HSE12s gives In2Te (space group P-3m1) a calculated band gap of 0.00 eV. hybrid DFT (HSE06) predicts that Co<sub>3</sub>Cu<sub>2</sub>Al<sub>8</sub> (space group Cmmm, no. 65) has a calculated band gap of 0.00 eV. hybrid DFT (HSE06) predicts that the (100) surface of Rb3AuSn4 (space group Pmmn) (17.7 Å film) has a calculated band gap of 0.55 eV. BEEF-vdW predicts that the (100) MnNi<sub>3</sub> surface (space group I4/mmm, no. 139) (slab thickness = 3.5 Å) (remark: not the ground state) has a calculated band gap of 0.00 eV. In the lab, bulk MnNi3 (ordered fcc, Pm-3m) shows a band gap of 0 eV (metallic, no gap). SCAN+rVV10 predicts that Pb<sub>2</sub>SnSe<sub>3</sub> (space group Cmmm, no. 65) has a calculated band gap of 0.00 eV. Experiment gives Pb2SnSe3 (alloy, Fm-3m) a band gap of 0.1 eV (film, doped, 2 K, infrared Landau-level magneto-spectroscopy). HISS gives the (110) Mg<sub>4</sub>Sc<sub>3</sub>Ag surface (space group P4/mmm, no. 123) (slab thickness = 12.3 Å) a calculated band gap of 0.00 eV. HSE12s gives the (100) surface of Mn2Fe5 (space group P-1) (8.7 Å film) a calculated band gap of 0.00 eV. DFT (PBEsol) predicts that the (11-20) PtNi<sub>2</sub>Si<sub>4</sub> surface (space group R-3m, no. 166) (slab thickness = 9.2 Å) has a calculated band gap of 0.00 eV. MS1 predicts that a 2D sheet of Co<sub>2</sub>NiTe<sub>6</sub> (space group P-31m, no. 162) (1 ML) has a calculated band gap of 0.00 eV. PBEsol+DMFT gives HfTiRu (space group Cmcm, no. 63) a calculated band gap of 0.00 eV. HISS gives AgCuAl<sub>4</sub> (space group P3m1, no. 156) a calculated band gap of 0.00 eV. DFT (LDA) predicts that a 2D sheet of Bi<sub>5</sub>SbSe<sub>2</sub>Te<sub>7</sub> (space group Cm, no. 8) (1 ML) has a calculated band gap of 0.70 eV. hybrid DFT (HSE06) predicts that Mg<sub>3</sub>Zn<sub>3</sub>SeO<sub>5</sub> (space group R32, no. 155) has a calculated band gap of 2.25 eV. DFT (r2SCAN) predicts that YRuSi (space group P4/nmm, no. 129) has a calculated band gap of 0.00 eV. hybrid DFT (HSE06) predicts that a (110) film of TaRh2Al (about 10 Å thick, with Sn for the outermost Al) has a calculated band gap of 0.00 eV. HISS gives Sr<sub>8</sub>Ag (space group I4/mmm, no. 139) a calculated band gap of 0.00 eV. hybrid DFT (HSE06) predicts that the (110) surface of RhPdGa (space group I4mm) (12.3 Å film) has a calculated band gap of 0.00 eV. hybrid DFT (HSE06) gives a 2D sheet of Ag<sub>2</sub>TcBr<sub>6</sub> (space group R-3, no. 148) (2L) a calculated band gap of 0.00 eV. hybrid DFT (HSE06) predicts that the (11-20) Au<sub>3</sub>In<sub>3</sub>Sb surface (space group R-3, no. 148) (slab thickness = 8.3 Å) has a calculated band gap of 0.00 eV. DFT (r2SCAN) gives BaHg<sub>2</sub>Ga<sub>3</sub> (space group P6/mmm, no. 191) a calculated band gap of 0.00 eV. rev-vdW-DF2 predicts that Ti<sub>2</sub>TaSi<sub>2</sub> (space group P4/mbm, no. 127) has a calculated band gap of 0.00 eV. DSH predicts that chalcopyrite ZnSiP2 (space group I-42d) has a calculated band gap of 1.96 eV. In experiments on it, the band gap is 2.1 eV (chalcopyrite). hybrid DFT (HSE06) predicts that a (10-10) slab of Ti<sub>6</sub>NiAs<sub>2</sub> (around 12 Å in thickness, indices relative to the ordered structure's axes, outermost Ti exchanged for Hf) has a calculated band gap of 0.00 eV. HSEsol gives the (11-20) TaWC<sub>2</sub> surface (space group P-6m2, no. 187) (slab thickness = 7.4 Å) a calculated band gap of 0.00 eV.